First-principles data

D023 ZrAl3 (space group I4/mmm) by RPBE => length of lattice vector a 4.041 angstrom, lattice parameter c 17.438 angstrom [measured: a = 4.014, c = 17.32 Å (tetragonal)]
alpha-beryllium hydride (space group Ibam, No. 72) by PBE0 => length of lattice vector a 4.115 angstrom, cell length b 8.924 angstrom, lattice parameter c 7.618 angstrom [measured: a = 4.16, b = 9.082, c = 7.707 Å (diffraction, on the paper's own axes)]
chalcopyrite CuSe2Tl by PBEsol => length of lattice vector a 5.848 angstrom, lattice parameter c 11.773 angstrom [measured: a = 5.844, c = 11.65 Å (chalcopyrite, 298 K, low-temperature form)]
Cs2Se8Sn3Zn (space group P212121, No. 19) by vdW-DF-cx => length of lattice vector a 7.792 angstrom, cell length b 12.431 angstrom, lattice parameter c 18.343 angstrom [measured: a = 7.815, b = 12.653, c = 18.375 Å (293 K, diffraction, on the paper's own axes)]
Ba2HgS5 (space group Pnma) by rev-vdW-DF2 => length of lattice vector a 12.183 angstrom, cell length b 8.609 angstrom, lattice parameter c 8.339 angstrom [measured: a = 12.19, b = 8.677, c = 8.371 Å (293 K, diffraction, on the paper's own axes)]
orthorhombic samarium aluminate by AM05 => length of lattice vector a 5.302 angstrom, cell length b 7.464 angstrom, lattice parameter c 5.269 angstrom [measured: a = 5.29, b = 7.474, c = 5.291 Å (diffraction, on the paper's own axes)]
N3PZn2 (space group Cmc21, No. 36) by OFR2 => length of lattice vector a 9.308 angstrom, cell length b 5.438 angstrom, lattice parameter c 4.952 angstrom [measured: a = 9.378, b = 5.477, c = 4.924 Å (powder X-ray diffraction, on the paper's own axes)]
germanium-I by r2SCAN+D3 => length of lattice vector a 5.648 angstrom [measured: a = 5.66 Å (diamond, 300 K)]
AlNi2Ti (space group Fm-3m, No. 225) by r2SCAN => length of lattice vector a 5.843 angstrom [measured: a = 5.86 Å (L2_1)]
tetragonal iron selenide by r2SCAN+D3 => length of lattice vector a 3.912 angstrom, lattice parameter c 5.510 angstrom [measured: a = 3.765 Å (bulk, in-plane)]
L12 YPd3 (space group Pm-3m) by PBEsol => length of lattice vector a 4.058 angstrom [measured: a = 4.073 Å (diffraction)]
NaO6ScSe2 (space group Pnma, No. 62) by PBE+D3 => length of lattice vector a 12.697 angstrom, cell length b 5.528 angstrom, lattice parameter c 8.191 angstrom [measured: a = 12.807, b = 5.465, c = 8.141 Å (298 K, diffraction, on the paper's own axes)]
GeP4Rb4S12 (space group C2/c, No. 15) by PBE0 => length of lattice vector a 12.831 angstrom, cell length b 8.368 angstrom, lattice parameter c 24.055 angstrom, β angle 101.93 deg
Pb3Y5 (space group P63/mcm, No. 193) by r2SCANh => length of lattice vector a 9.018 angstrom, lattice parameter c 6.662 angstrom
Mn3Ta2O8 (space group I41/a) by PBE => length of lattice vector a 11.335 angstrom, lattice parameter c 9.860 angstrom [measured: a = 11.273 Å (tetragonal anion-deficient fluorite-related, 300 K, powder neutron diffraction)]
Cs3As (space group P63cm) by LAK => length of lattice vector a 10.939 angstrom, lattice parameter c 11.344 angstrom [measured: a = 10.783, c = 11.147 Å (single crystal, 293 K, single-crystal X-ray diffraction)]
chalcopyrite copper aluminum ditelluride by PBE+D3 => length of lattice vector a 6.004 angstrom, lattice parameter c 11.936 angstrom [measured: a = 5.976, c = 11.8 Å (chalcopyrite, 298 K)]
CsBi3Se5 (space group Pnma) by r2SCAN0 => length of lattice vector a 22.907 angstrom, cell length b 4.161 angstrom, lattice parameter c 12.453 angstrom [measured: a = 22.74, b = 4.171, c = 12.472 Å (293 K, diffraction, on the paper's own axes)]
NbSe3 (space group P21/m) by MS2 => length of lattice vector a 10.352 angstrom, cell length b 3.483 angstrom, lattice parameter c 15.798 angstrom, β angle 110.25 deg
K2FeGe3Se8 (space group P21) by PBEsol => length of lattice vector a 7.388 angstrom, cell length b 12.128 angstrom, lattice parameter c 17.442 angstrom, β angle 95.87 deg
naquite (iron monosilicide) by PBE+D3 => length of lattice vector a 4.401 angstrom [measured: a = 4.476 Å (FeSi type (B20))]
hP12-tungsten diboride (space group P63/mmc, No. 194) by r2SCANh => length of lattice vector a 3.010 angstrom, lattice parameter c 13.886 angstrom [measured: a = 2.983, c = 13.879 Å (hexagonal)]
rock-salt NaF (space group Fm-3m) by HSEsol => length of lattice vector a 4.583 angstrom [measured: a = 4.62 Å (298 K, x-ray diffraction)]
Sc2Co (space group I4/mcm) by r2SCAN => length of lattice vector a 6.280 angstrom, lattice parameter c 5.632 angstrom [measured: a = 6.377, c = 5.618 Å (diffraction)]